{"compound": "+1.8%-strained Ga3InAs4", "method": "VASP (mBJ)", "radiative recombination constant B [10⁻¹⁰ cm³/s]": 0.644, "direct electron Auger coefficient Cn (log10) [cm⁶/s]": -30.44, "energy offset of the lowest satellite valley (X or L) [eV]": 0.492}
{"compound": "HF with trifluoroacetic acid, 250 °C, 10000 Pa", "method": "Our DFT code (PBE-D3)", "remark": "the pressure is the additive's, beside 1,000 Pa of HF", "helper-assisted transition-state energy on nitride [eV]": -0.64, "fraction of the nitride etch rate due to the additive": 0.93, "additive-assisted transition-state energy on oxide [eV]": 0.03, "log10 nitride ER (nm/min)": 0.63, "log₁₀ S (selectivity for nitride)": 4.09}
{"compound": "AgNbO(SeO3)2", "space_group": "Cmcm", "system": "(100) surface", "method": "r²SCAN+rVV10", "semi-local DFT electron affinity (EA) [eV]": 3.20, "ionization potential (semilocal DFT) [eV]": 5.20}
{"compound": "2H delafossite AlCuO2", "method": "r2SCAN", "magnetic moment per atom [μB/atom]": 0.00}
{"compound": "InPtMg", "space_group": "#62", "method": "r2SCAN", "density [g cm⁻³]": 9.66, "energy above the lowest-energy combination of other phases [meV per atom]": 29, "cohesive energy of the solid [eV/atom]": 3.91, "total density of states (TDOS) at E_F [per eV per atom]": 0.29}
{"compound": "Al4Ir3Rh", "space_group": "#139", "method": "r2SCAN", "magnetic moment per atom [μB/atom]": 0.00}
{"compound": "SrSeF", "space_group": "#64", "method": "vdW-DF3-opt2", "magnetic moment per atom [μB/atom]": 0.00}
{"compound": "Al2MgSi2", "space_group": "#164", "method": "r2SCAN", "density [g cm⁻³]": 2.34, "energy above the lowest-energy combination of other phases [meV per atom]": 38, "cohesive energy of the solid [eV/atom]": 3.67, "total density of states (TDOS) at E_F [per eV per atom]": 0.13}
{"compound": "Sn2Ti4C3", "space_group": "#164", "method": "r2SCAN", "density [g cm⁻³]": 6.25, "cohesive energy of the solid [eV/atom]": 6.08, "total density of states (TDOS) at E_F [per eV per atom]": 0.277}
{"compound": "AuNa2KO2", "space_group": "#58", "method": "r2SCAN", "calculated smallest valence-to-conduction band separation at the same k-point [eV]": 2.60}
{"compound": "AlSmO3", "space_group": "#167", "method": "HSE06", "remark": "4f levels left out", "calculated energy gap [eV]": 6.33}
{"compound": "ZrSrN2", "space_group": "#166", "method": "r2SCAN", "calculated energy gap [eV]": 0.63}
{"compound": "AlAs (0.8 µm, 5e15 cm⁻³ doping)", "method": "golden-rule ionisation rates on PBE orbitals with energies matched to HSE06", "electron ionization threshold energy [eV]": 3.80}
{"compound": "Pd6Y3Ca3H", "space_group": "#146", "system": "treated as non-magnetic", "method": "r2SCAN", "average volume per atom [Å³ per atom]": 21.2}
{"compound": "2 nm thick TiN with Mg-decorated Σ5(210) grain boundaries", "method": "PBE", "copper solution energy E_sol [eV]": 0.930, "copper migration energy [eV]": 1.09, "interfacial energy of the grain boundary [J m⁻²]": 1.49}
{"compound": "Cu4TlSe3", "space_group": "#123", "method": "r²SCAN+rVV10", "calculated energy gap [eV]": 0.00}
{"compound": "V2HfScSi2", "space_group": "#164", "method": "r2SCAN", "density [g cm⁻³]": 6.37, "energy above the lowest-energy combination of other phases [meV per atom]": 227, "cohesive energy of the solid [eV/atom]": 5.35, "total density of states (TDOS) at E_F [per eV per atom]": 0.72}
{"compound": "Ca2Ir5B2As", "space_group": "P4/mbm", "method": "r²SCAN, with faces that a learned potential relaxed and DFT didn't", "E_f (5 nm NP, from slabs relaxed by MLIP, not DFT) [eV/atom]": -0.293}
{"compound": "AlTaO4", "space_group": "P2/c", "system": "(110) surface", "method": "r2SCAN", "surface energy σ [J m⁻²]": 1.42}
{"compound": "BeCa2F6", "space_group": "#15", "method": "PBEsol ΔSCF", "Ce³⁺ Stokes shift [eV]": 0.45}
{"compound": "Y2BaO4", "space_group": "#62", "method": "r2SCAN", "ΔE_f [eV/atom]": -3.58}
{"compound": "Ba5LaBi3", "space_group": "Fmmm", "method": "PBE", "ΔE_f [eV/atom]": -0.78}
{"compound": "PtRhGe2", "space_group": "#14", "method": "r2SCAN", "calculated energy gap [eV]": 0.00}
{"compound": "Ir2Ac", "space_group": "#227", "system": "(3 1 1) face", "method": "PBE", "surface energy σ [J m⁻²]": 1.45}
{"compound": "LiCl·H2O", "space_group": "Imma", "method": "r2SCAN", "average volume per atom [Å³ per atom]": 11.2, "lab value": "LiH2ClO (Cmcm): volume = 11.10 Å³/atom (diffraction)"}
{"compound": "Mg2BaP2", "space_group": "#164", "system": "(01-11) face", "method": "r²SCAN+rVV10", "surface energy σ [J m⁻²]": 0.63}
{"compound": "MnBr2", "space_group": "#164", "method": "r²SCAN+rVV10", "ΔE_f [eV/atom]": -1.22, "lab value": "formation enthalpy = -379 kJ/mol (trigonal, 298 K)"}
{"compound": "GaYbGeH", "space_group": "#156", "method": "r2SCAN", "magnetic moment per atom [μB/atom]": 0.00}
{"compound": "AlLuO3", "space_group": "#161", "method": "DD-r²SCANH with spin-orbit coupling", "calculated energy gap [eV]": 8.37}
{"compound": "PdK2As2", "space_group": "#63", "method": "r²SCAN+rVV10", "average volume per atom [Å³ per atom]": 27.4}
{"compound": "CuGaSe2:Li ([Li] = 10^18.5 cm⁻³, growth temperature 650 °C, anion share 1, Cu share 0.75)", "method": "VASP (PBEsol with hybrid band edges)", "remark": "a lower limit", "log₁₀ of the solubility C_sol in cm⁻³": 21.50}
{"compound": "Al2O3: α-Al2O3 with 1 C and 2 H added, structure 7bd6e2", "method": "Our DFT code (PBEsol)", "E_rel (start = 0) [eV]": 0.17}